Calculations on tetragonal GaBAs2 (P-4m2) with r2SCAN+D4 yield a computed minimum direct band gap of 0.939 eV.

When RbF (Fm-3m) is measured, the band gap is 10.4 eV. Calculations on CsCl-type RbF with GW (G₀W₀@PBE) yield a computed minimum direct band gap of 9.181 eV.

Measurements on LiNbO3 (R3c) find a smallest direct gap of 4.3 eV (single crystal, 298 K, direct transition). Calculations on tetragonal LiNbO3 (P4/mbm) with DFT-PBE yield a computed minimum direct band gap of 2.123 eV.

Calculations on trigonal GaAl2Sb3 (P3m1) ([0001] axis strained uniaxially by +2.4%) with DFT (LDA) yield a computed minimum direct band gap of 0.210 eV.

Calculations on SiGe7 (P3m1) (-3% uniaxial strain along [0001]) with PBE0 (remark: doubtful: the step to a band edge, which was taken from another method's bands, may not hold here) yield a computed minimum direct band gap of 0.911 eV.

Experimentally, TiO2 (P42/mnm) has a smallest direct gap of 3.2 eV (rutile). Calculations on rutile TiO2 (P42/mnm) with PBE+D3(BJ)-ATM yield a computed minimum direct band gap of 1.866 eV.

Calculations on a 2D sheet of ZrSe2 (uniaxially strained by -2.4% along a shortest lattice vector) with PBE0@PBE yield a computed minimum direct band gap of 2.510 eV.

Experimentally, Cd0.5Zn0.5S0.5Se0.5 (wurtzite, P63mc) has a band gap of 2.43 eV (film, 300 K, optical transmission). Calculations on orthorhombic CdZnSeS (Pmm2) (-2% (001) biaxial strain) with LDA+U yield a computed minimum direct band gap of 0.914 eV.

With GW (G₀W₀@PBE), we obtain for LaAlH6 (R-3m) (+1% biaxial strain in the (0001) plane, other dimensions held) a computed minimum direct band gap of 4.632 eV.

With GW (G₀W₀@PBE), we obtain for trigonal SnSi2C3 (P3m1) a computed minimum direct band gap of 2.356 eV.

As measured, ZnSe (F-43m) has a band gap of 2.67 eV (zincblende). With GW (G₀W₀@PBE), we obtain for zinc-blende ZnSe (F-43m) a computed minimum direct band gap of 2.404 eV.

Calculations on trigonal MgCd2ZnO4 (P3m1) (-1% (11-20) biaxial strain) with HSE06@PBE yield a computed minimum direct band gap of 1.769 eV.

Calculations on tetragonal PtH4 (I41md) (+2% (001) biaxial strain, out-of-plane dimension fixed) with GW (G₀W₀@PBE) yield a computed minimum direct band gap of 4.096 eV.

Calculations on orthorhombic HfGeO4 (Cmmm) with HSEsol yield a computed minimum direct band gap of 3.278 eV.

With WC, we obtain for Cs2TiF6 (P-3m1) a computed minimum direct band gap of 5.035 eV.

Calculations on monoclinic Cd10SSe8Te (Cm) with HSE06@PBE yield a computed minimum direct band gap of 1.135 eV.

Calculations on CaZnPt2F12 (P-1) with DFT-PBE yield a computed minimum direct band gap of 2.271 eV.

With HSE06@PBE, we obtain for orthorhombic Lu2TaNbO8 (C222) (3 GPa) a computed minimum direct band gap of 4.323 eV.

Calculations on trigonal LaYO3 (P3m1) (10 GPa) with DFT-PBE yield a computed minimum direct band gap of 4.447 eV.

With DFT-PBE, we obtain for Cd2SeTe (P3m1) (+2.25% biaxial strain in the (0001) plane, other dimensions held) a computed minimum direct band gap of 0.179 eV.

Experimentally, unstrained MgSe (zinc blende, F-43m) has a band gap of 4.05 eV (300 K). Calculations on rock salt MgSe (Fm-3m) ([110] axis strained uniaxially by +1.5%) with DFT-PBEsol yield a computed minimum direct band gap of 2.342 eV.

With HSE06@PBE, we obtain for PCl3 (R-3) (at 1 GPa) a computed minimum direct band gap of 5.011 eV.

Calculations on rhombohedral ordered Cd0.2Hg0.8Se (R3m) with r2SCAN0 yield a computed minimum direct band gap of 0.932 eV.

When In0.5Al0.5P (alloy, F-43m) is measured, the smallest direct gap is 2.61 eV (film, 6e+17 carriers per cm³, p-type cladding layer in laser structure, photoreflectance). Calculations on trigonal ordered In0.5Al0.5P (P3m1) with GW (G₀W₀@LDA) yield a computed minimum direct band gap of 2.117 eV.

Calculations on rhombohedral CdZnSi2O6 (R3) with DFT-PBEsol yield a computed minimum direct band gap of 3.154 eV.

With HSE06@PBE, we obtain for rhombohedral LiAgNb2O6 (R3) (+3.6% (0001) biaxial strain) a computed minimum direct band gap of 4.546 eV.

Calculations on monoclinic SnGe2O6 (C2) (+2% (010) biaxial strain, out-of-plane dimension fixed) with TPSS yield a computed minimum direct band gap of 2.716 eV.

Calculations on monoclinic B4As3Sb (Cm) (-2% (001) biaxial strain) with GFN1-xTB (tight binding) yield a computed minimum direct band gap of 1.519 eV.

Calculations on monoclinic ordered Sc0.875Al0.125N (Cm) (at the lattice parameters of In7AlN8) with DFT-HSE06 yield a computed minimum direct band gap of 4.138 eV.

Calculations on tetragonal BaSrZr2O6 (P4/mmm) ([100]–[001] shear strain: +1.8%) with HSE06@PBE yield a computed minimum direct band gap of 5.102 eV.

Calculations on tetragonal LiLaTi2O6 (I-42m) with DFT (LDA) yield a computed minimum direct band gap of 2.052 eV.

Calculations on a sheet of MoSe2 (+2% biaxial strain in its plane) with DFT-r2SCAN yield a computed minimum direct band gap of 1.334 eV.